{"compound": "monoclinic Ag₂Cu₃CoSn₂", "space_group": "Pm", "system": "pressurized to 4 GPa", "method": "PBEsol", "average volume per atom [Å3/atom]": 14.5}
{"compound": "cubic LiNbRuGe", "space_group": "F4̄3m", "system": "in the LiNbRuSi lattice", "method": "GAM", "G_VRH [GPa]": 106.1, "Young's modulus (Voigt–Reuss–Hill average) [GPa]": 273.4, "C11 [GPa]": 303.0, "C12 [GPa]": 172.6, "C44 [GPa]": 146.9}
{"compound": "monoclinic ordered ZnS₀.₇₅Te₀.₂₅", "space_group": "Pm", "method": "PET-OMat-S (machine-learned potential)", "remark": "without LO-TO splitting", "highest phonon wavenumber at q = 0 (without LO–TO splitting) [cm-1]": 303}
{"compound": "orthorhombic IrGe", "space_group": "Pnma", "method": "HSE06", "Debye temperature (elastic) [K]": 273.9, "experiment": "Debye temperature 160 K (polycrystal, calorimetric, T^3 term of normal-state low-temperature heat capacity)"}
{"compound": "tetragonal Ni₆CoSi₇", "space_group": "P4/mmm", "method": "MACE-MPA-0 (machine-learned potential)", "C44 [GPa]": 39.99, "Poisson's ratio (Voigt–Reuss–Hill average)": 0.444}
{"compound": "orthorhombic Ti₃Ag₃Au", "space_group": "Cmmm", "system": "-2.4% (010) biaxial strain", "method": "PBEsol", "largest Au–ligand distance in the first coordination shell [Å]": 3.235, "out-of-plane strain ε⊥ for the (010) orientation [%]": 3.328}
{"compound": "rhombohedral BaCrF₆", "space_group": "R3̄m", "system": "collinear AFM, moments changing sign from one (101̄1) plane to the next", "method": "LDA", "magnetic moment [Bohr magnetons per atom]": 0.00}
{"compound": "tetragonal Fe₂PtAl₃", "space_group": "P4/mmm", "system": "uniaxial [100] strain of +1%", "method": "r2SCAN", "average volume per atom [Å3/atom]": 12.3}
{"compound": "tetragonal MgZr₃Pt₂", "space_group": "P4/mmm", "method": "LDA", "DOS within ~0.2 eV of EF [states/eV per atom]": 0.997}
{"compound": "cubic Mo₇Ni", "space_group": "Im3̄m", "system": "in the Ta₇Ni lattice", "method": "LDA", "DOS within ~0.2 eV of EF [states/eV per atom]": 0.995, "highest spin moment of any atom [μ_B]": 0.000}
{"compound": "tetragonal Al₅MoRh₄", "space_group": "P4/mmm", "method": "LDA (VWN)", "magnetic moment [Bohr magnetons per atom]": 0.00}
{"compound": "orthorhombic Ca₂Ir₂Pb", "space_group": "Immm", "method": "PBEsol", "average volume per atom [Å3/atom]": 22.3}
{"compound": "monoclinic ZrTi₂V₆", "space_group": "C2/m", "system": "pressurized to 15 GPa", "method": "r2SCAN", "average volume per atom [Å3/atom]": 13.8}
{"compound": "WAlCu", "space_group": "I4mm", "method": "PET-OMat-S (machine-learned potential)", "bulk modulus B [GPa]": 172}
{"compound": "Ca2NiPtO6", "space_group": "P-3m1", "method": "DD-PBE0", "calculated electronic band gap [eV]": 2.48}
{"compound": "monoclinic BeCdHg₄Zn₂Te₈", "space_group": "Cm", "system": "pressurized to 4 GPa", "method": "PBEsol", "average volume per atom [Å3/atom]": 28.8}
{"compound": "PtNi6Au", "space_group": "P4/mmm", "method": "PET-OMat-S (machine-learned potential)", "C44 [GPa]": 103.8, "Poisson's ratio (Voigt–Reuss–Hill average)": 0.326, "speed of sound (longitudinal, polycrystalline) [km/s]": 4.915, "transverse wave speed cT in a polycrystalline solid [km/s]": 2.496, "Debye temperature (elastic) [K]": 360.4}
{"compound": "D03 Mn₃Si", "system": "+1% biaxial (001) strain at constant perpendicular cell length", "method": "PBEsol", "remark": "doubtful", "mean nearest-neighbour (NN) spacing [Å]": 2.426, "minimum first-shell distance around Mn [Å]": 2.426, "largest Mn–ligand distance in the first coordination shell [Å]": 2.426}
{"compound": "tetragonal ordered Si₀.₅Sn₀.₅", "space_group": "I4̄", "system": "-0.8% (001) biaxial strain", "method": "GW (G0W0 from HSE06)", "calculated direct band gap [eV]": 1.489}
{"compound": "FeSi-type CrSi", "system": "+3% biaxial (110) strain at constant perpendicular cell length", "method": "vdW-DF", "remark": "doubtful: the average over energy may be far from the value at the Fermi level itself, and can even change the other way", "DOS within ~0.2 eV of EF [states/eV per atom]": 1.135}
{"compound": "hexagonal LuTe", "space_group": "P6̄m2", "method": "optB88-vdW", "average volume per atom [Å3/atom]": 27.8, "experiment": "LuTe (Fm-3m): volume 26.48 Å³/atom (diffraction)"}
{"compound": "rhombohedral KRuO₃", "space_group": "R3̄", "system": "+1.5% (0001) biaxial strain", "method": "r2SCAN", "mean in-plane normal stress in the tension-positive convention [GPa]": 4.547}
{"compound": "cubic Y₂C₃", "space_group": "I4̄3d", "system": "uniaxial [001] strain of +1.6%", "method": "r2SCAN", "calculated density [g/cc]": 5.022, "mean nearest-neighbour (NN) spacing [Å]": 1.799, "minimum first-shell distance around C [Å]": 1.330, "largest C–ligand distance in the first coordination shell [Å]": 1.338, "strain averaged over the two transverse directions [%]": -0.295, "experiment": "Y2C3 (Pu2C3 type, I-43d): density 5.09 g/cm³ (X-ray density; prepared at 70 kbar, 1300 C, X-ray diffraction)"}
{"compound": "tetragonal SnTe₂", "space_group": "I4/mcm", "system": "in the PbTe₂ lattice", "method": "PBEsol", "C33 [GPa]": 42.16, "C44 [GPa]": 16.51, "Poisson's ratio (Voigt–Reuss–Hill average)": 0.339}
{"compound": "trigonal NaLiZnTe₂", "space_group": "P3m1", "system": "-1.5% (0001) biaxial strain", "method": "HSE06", "a-axis lattice constant [Å]": 4.404, "unit cell dimension c [Å]": 7.724, "calculated density [g/cc]": 4.487, "mean nearest-neighbour (NN) spacing [Å]": 2.760, "minimum first-shell distance around Li [Å]": 2.665, "largest Li–ligand distance in the first coordination shell [Å]": 3.137}
{"compound": "rhombohedral YSc₃O₆", "space_group": "R3̄", "method": "PBEsol", "average volume per atom [Å3/atom]": 13.0}
{"compound": "trigonal NbW₂MoS₈", "space_group": "P3m1", "method": "r2SCAN+rVV10", "average volume per atom [Å3/atom]": 18.4}
{"compound": "orthorhombic AgAlTe₂", "space_group": "Amm2", "method": "SevenNet-l3i5 (machine-learned potential)", "average volume per atom [Å3/atom]": 31.9, "experiment": "AgAlTe2 (I-42d): volume 29.31 Å³/atom (diffraction)"}
{"compound": "monoclinic SrTaCl₇", "space_group": "P2₁/m", "method": "LDA", "average electron effective mass [m0]": 2.01}
{"compound": "cubic BaSiF₆", "space_group": "Fm3̄m", "method": "MGGAC", "average electron effective mass [m0]": 0.65}
{"compound": "Mo4ReS6Te4", "space_group": "R3m", "system": "at 1 GPa", "method": "r2SCAN+D3(BJ)", "a-axis lattice constant [Å]": 3.289, "unit cell dimension c [Å]": 96.35, "calculated density [g/cc]": 7.023, "mean nearest-neighbour (NN) spacing [Å]": 2.486, "minimum first-shell distance around Mo [Å]": 2.406, "largest Mo–ligand distance in the first coordination shell [Å]": 2.700}
{"compound": "CrWN2", "space_group": "R3m", "system": "spins up-up-down", "method": "HSE06", "magnetic moment [Bohr magnetons per atom]": 0.25}